First-principles data

Formula, Symmetry, Case, Theory, Remark, Result, experiment
Sn₃As₄, P6₃/m, -, PBEsol, -, cell volume per atom 31.6 Å^3/atom, -
Ga₄TeSeS₂, P3m1, -, PET-MAD-S 1.6+D3(BJ) (machine-learned potential), -, cell volume per atom 24.2 Å^3/atom, -
L10 iron platinum, -, -, PBEsol, without LO-TO splitting, highest-frequency Γ mode without LO–TO splitting 239 cm-1, -
ScGe2SbTe5, P3m1, -, LAK, doubtful: it includes the strain energy of another functional's geometry, formation energy from the elements -0.31 eV per atom, -
silver copper sulfide, Pnma, +1.5% uniaxial strain parallel to [010], PBE, -, mh* (harmonic average over directions) 0.686 m_e; strain-induced change in total energy 1.055 meV atom⁻¹; axial stress under uniaxial loading (tensile positive) 1.300 GPa, -
L10 TaIr, -, -, PET-OMat-S (machine-learned potential), -, formation energy from the elements -0.59 eV per atom, -
CoNi2Si6, P-3m1, +1% biaxial strain in the (0001) plane, PBEsol, -, "near-Fermi-level density of states (DOS, window half-width ≈ 0.2 eV) 0.200 states/eV per atom", -
Ni₃Fe, R3̄m, +1.5% (0001) biaxial strain, PBEsol, -, cell volume per atom 10.8 Å^3/atom, unstrained Ni3Fe (Pm-3m): volume = 11.14 Å³/atom (diffraction)
GeSi3O8, P3, -, LDA, -, cell volume per atom 16.0 Å^3/atom, -
CaCdAsI, Pmm2, +1% uniaxial strain parallel to [001], PBE+D4, -, cell volume per atom 37.8 Å^3/atom, -
Sc₂GeSnO₇, Cm, -, rigid-ion Morse (force field), doubtful: it relaxed to a cell whose proportions differ from the given one's by over 8%; without LO-TO splitting, highest-frequency Γ mode without LO–TO splitting 970 cm-1, -
CoNiSi, P3m1, at the lattice parameters of PtNiSi, PBE, -, "near-Fermi-level density of states (DOS, window half-width ≈ 0.2 eV) 0.903 states/eV per atom; near-EF spin polarization -39.13 %; largest local magnetic moment (spin contribution) 0.988 μ_B; polarization-averaged intraband plasma energy 3.694 eV; Drude ħω_p (ab-plane component) 3.826 eV; free-carrier plasma energy in the c direction 3.416 eV", -
HfSSe, P3m1, "under uniaxial strain of -4.5% in the [0001] direction, other dimensions fixed", PBE+D3(BJ), -, strain-induced change in total energy 8.649 meV atom⁻¹; axial stress under uniaxial loading (tensile positive) -2.906 GPa, -
AgSe₃, P4/mmm, -, PBE, -, bulk modulus 39 GPa, -
K₃ScF₆, Fm3̄m, at the lattice parameters of K₃GaF₆, PBEsol, -, theoretical Eg^dir 6.587 eV, -
InFeNAs, P3m1, -, PBEsol, doubtful: the cell is unstable against strain in DFT, single-crystal elastic constant C11 177.6 GPa; single-crystal elastic constant C12 116.6 GPa; single-crystal elastic constant C13 34.68 GPa; single-crystal elastic constant C33 145.3 GPa; single-crystal elastic constant C44 -34.85 GPa, -